{"compound": "hexagonal tungsten bronze-type AlF3", "system": "substitutional Ge on the Al site (Ge_Al) (site 1 of 2), substituted fraction x = 1/6", "method": "SevenNet-l3i5 (machine-learned potential)", "substitution energy E_sub [eV]": 6.14}
{"compound": "monoclinic Mo2 S3 Se1", "space_group": "Cm", "system": "two-dimensional structure, number of layers: 2", "method": "rev-vdW-DF2", "calculated band gap Eg [eV]": 1.13, "expt.": "Mo2 S3 Se1 (alloy, P63/mmc): optical gap = 1.79 eV (1 layer, photoluminescence)"}
{"compound": "rock-salt PbTe", "space_group": "Fm-3m", "system": "(001) surface, 16.1 Å film", "method": "PBEsol", "VBM depth below vacuum [eV]": 4.59, "expt.": "PbTe (Fm-3m): ionisation energy = 5 eV (sum of gap and electron affinity)"}
{"compound": "cubic O4 Si1 Zr1(110) surface", "space_group": "F-43m", "system": "8.8 Å thick film", "method": "PW91", "VBM depth below vacuum [eV]": 5.85}
{"compound": "hexagonal Mo1 Te4 W1", "space_group": "P-6m2", "system": "substitutional Se on the Te site (Se_Te) (next to 3 W), substituted fraction x = 1/16", "method": "HSE06@PBE", "calculated widest gap in the density of states around EF [eV]": 1.139, "calculated energy gap between occupied and unoccupied states [eV]": 1.139}
{"compound": "LiNbO3-type ZnTiO3", "space_group": "R3c", "method": "PBEsol", "ε∞ (isotropic average)": 6.190, "polarization-averaged long-wavelength refractive index": 2.488, "birefringence (ne − no)": -0.142}
{"compound": "tetragonal As1 Fe1 Li1", "space_group": "P4/nmm", "system": "substitutional In on the Li site (In_Li), substituted fraction x = 1/8", "method": "PET-OMat-S (machine-learned potential)", "substitution energy E_sub [eV]": 1.49}
{"compound": "BaHfAl4", "space_group": "F-43m", "method": "r2SCAN", "electronic DOS in a window of about ±0.4 eV centered on the Fermi energy [states/eV per atom]": 0.560}
{"compound": "LaNbN2Cl2", "space_group": "R3m", "method": "PET-OMat-S+D3(BJ) (machine-learned potential)", "bulk modulus B0 [GPa]": 46}
{"compound": "cubic Ba1 P1 Pt1", "space_group": "P213", "method": "r2SCAN", "electronic DOS in a window of about ±0.4 eV centered on the Fermi energy [states/eV per atom]": 0.378}
{"compound": "cubic Cr1 Fe1 Ni4 S8", "space_group": "F-43m", "method": "PBE", "electronic DOS in a window of about ±0.4 eV centered on the Fermi energy [states/eV per atom]": 0.624, "ΔE_mix vs. Fd-3m FeNi2S4 and Fd-3m CrNi2S4 [meV atom⁻¹]": 5.240}
{"compound": "cubic Au1 Cd1 Sb1(110) surface", "space_group": "F-43m", "system": "7.1 Å thick film", "method": "LDA", "electronic DOS in a window of about ±0.2 eV centered on the Fermi energy [states/eV per atom]": 0.454}
{"compound": "cubic Al", "space_group": "Fm-3m", "method": "PBEsol", "lattice parameter along the a axis [Å]": 4.012, "density [g/cc]": 2.775, "average nearest-neighbor distance [Å]": 2.837, "minimum nearest-neighbour distance [Å]": 2.837, "expt.": "a = 4.05 Å (fcc, 298 K, X-ray diffraction), density = 2.699 g/cm³ (298 K, hard drawn)"}
{"compound": "rhombohedral As1 Ga2 N1(11-20) surface", "space_group": "R3m", "system": "3.6 Å thick film", "method": "PBE", "calculated band gap Eg [eV]": 1.88}
{"compound": "tetragonal WSi2", "space_group": "I4/mmm", "method": "MACE-MPA-0 (machine-learned potential)", "volume per atom [Å³ per atom]": 13.5, "expt.": "volume = 13.48 Å³/atom (diffraction)"}
{"compound": "rhombohedral Ge1 Si3", "space_group": "R-3m", "system": "substitutional Sb on the Ge site (Sb_Ge), substituted fraction x = 1/8", "method": "LDA", "calculated widest gap in the density of states around EF [eV]": 0.388, "calculated energy gap between occupied and unoccupied states [eV]": 0.000}
{"compound": "rock-salt ZrC(001) surface", "space_group": "Fm-3m", "system": "14.1 Å thick film", "method": "optB88-vdW", "work function φ [eV]": 4.41, "expt.": "ZrC (Fm-3m): work function = 3.8 eV"}
{"compound": "trigonal Al1 In2 P1 Sb2", "space_group": "P3m1", "method": "PBEsol", "elastic modulus C33 [GPa]": 100.5, "elastic modulus C44 [GPa]": 21.30, "νH": 0.303, "Vickers hardness predicted by an empirical model [GPa]": 3.484, "isotropic aggregate VP [km/s]": 4.048, "transverse sound velocity vt of the polycrystalline aggregate [km/s]": 2.154}
{"compound": "MoReSn2S8", "space_group": "Pmm2", "method": "LDA", "electronic DOS in a window of about ±0.4 eV centered on the Fermi energy [states/eV per atom]": 0.340}
{"compound": "CaF2-type CoSi2(110) surface", "system": "7.5 Å thick film", "method": "PBEsol", "work function φ [eV]": 5.03, "expt.": "CoSi2 (Fm-3m): work function = 4.62 eV (polycrystal)"}
{"compound": "monoclinic O4 Ta1 Y1(100) surface", "space_group": "P21", "system": "10.2 Å thick film", "method": "HSE06@PBE", "calculated direct gap Eg,dir [eV]": 4.814, "expt.": "bulk O4 Ta1 Y1 (C2/c): optical gap = 5.0 eV (single crystal, absorption edge from Tauc plots of polarized transmittance)"}
{"compound": "orthorhombic Au1 Cu1 Sn2(010) surface", "space_group": "Imm2", "system": "15.8 Å thick film", "method": "PBE", "electronic DOS in a window of about ±0.2 eV centered on the Fermi energy [states/eV per atom]": 0.468}
{"compound": "Sb4 Se1 Te5", "system": "neutral Se antisite on the Sb site (Se_Sb) (next to 1 Se and 5 Te) in a sheet, 20-atom supercell, elemental reference states", "method": "PBE", "E_form [eV]": 0.96}
{"compound": "monoclinic As4 Hf1 Mo1(010) surface", "space_group": "Cm", "system": "10.1 Å thick film", "method": "r2SCAN", "remark": "doubtful: it includes the strain energy of another functional's geometry", "surface formation energy [J m⁻²]": 1.54}
{"compound": "tetragonal Cd2 Mg1 S3", "space_group": "I-4m2", "method": "PBE", "calculated widest gap in the density of states around EF [eV]": 1.656, "calculated energy gap between occupied and unoccupied states [eV]": 1.656}
{"compound": "rhombohedral Mo1 W6", "space_group": "R-3", "method": "PBE", "lattice parameter along the a axis [Å]": 11.91, "lattice constant c [Å]": 2.751, "density [g/cc]": 17.68, "average nearest-neighbor distance [Å]": 2.751, "minimum nearest-neighbour distance [Å]": 2.751}
{"compound": "rhombohedral As3 Sn4", "space_group": "R-3m", "system": "substitutional Sb on the As site (Sb_As) (site 1 of 2), substituted fraction x = 1/12", "method": "PBEsol", "substitution energy E_sub [eV]": 0.24}
{"compound": "cubic W(111) surface", "space_group": "Im-3m", "system": "7.3 Å thick film", "method": "PBEsol", "work function φ [eV]": 4.37, "expt.": "work function = 4.39 eV (single crystal, (111) face, Smith data set)"}
{"compound": "alpha-AgCuPO4", "system": "neutral Ag monovacancy (V_Ag), 28-atom supercell, elemental reference states", "method": "PBEsol+D3(BJ)", "remark": "doubtful: it includes the strain energy of another functional's geometry", "E_form [eV]": 0.68}
{"compound": "HfNbS4", "space_group": "P-3m1", "system": "V substituting for Nb, 1 in 4", "method": "PET-OMat-S (machine-learned potential)", "remark": "doubtful: it includes the strain energy of another functional's geometry", "substitution energy E_sub [eV]": 0.50}
{"compound": "cubic Mg1 O1(110) surface", "space_group": "Fm-3m", "system": "6.0 Å thick film", "method": "PBEsol", "average nearest-neighbor distance [Å]": 2.000, "distance between the top and bottom atomic planes of the slab [Å]": 4.383, "minimum nearest-neighbour distance [Å]": 1.993}
{"compound": "orthorhombic Cd1 Mg2 O4 Zn1", "space_group": "Amm2", "method": "r2SCAN", "bulk modulus B0 [GPa]": 115}